First-principles data

PET-OMat-S (machine-learned potential) gives Ti2V3Ni (space group No. 166) a cell volume per atom of 14.3 Å³/atom.
In the lab, MgSiP2 (I-42d) shows a volume of 20.65 Å³/atom (diffraction). AM05 gives chalcopyrite magnesium silicon phosphide a cell volume per atom of 21.0 Å³/atom.
PET-OMAD-S (machine-learned potential) gives CuGaSiSe4 (space group No. 82) a cell volume per atom of 22.6 Å³/atom.
optB88-vdW gives ScAg2Ga (space group No. 123) a cell volume per atom of 18.8 Å³/atom.
N12 predicts that Cr3CoSn2 (space group No. 99) has a cell volume per atom of 14.1 Å³/atom.
Measurements on unstrained NiWO4 (P2/c) find a volume of 10.65 Å³/atom (diffraction). DFT-HSE06 predicts that nickel tungstate (space group No. 13) (+1.5% biaxial strain parallel to (010)) (remark: not the ground state) has a cell volume per atom of 10.9 Å³/atom.
DFT-HSE06 gives Sc7GaN8 (space group P4/mmm) a cell volume per atom of 11.1 Å³/atom.
MACE-MPA-0 (machine-learned potential) gives Zr2NbPd (space group No. 123) a cell volume per atom of 19.5 Å³/atom.
SevenNet-l3i5 (machine-learned potential) gives MnCuGa (space group No. 194) (+1.6% biaxial strain parallel to (11-20)) a cell volume per atom of 14.0 Å³/atom.
DFT-r2SCAN gives CsRbAgSb (space group No. 40) a cell volume per atom of 40.5 Å³/atom.
DFT (LDA) gives SrLaNi4 (space group No. 216) a cell volume per atom of 15.3 Å³/atom.
In the lab, unstrained NiB (Cmcm) shows a volume of 8.02 Å³/atom (diffraction). HISS gives CrB-type nickel monoboride (uniaxial strain ∥ [010]: -3%) a cell volume per atom of 7.6 Å³/atom.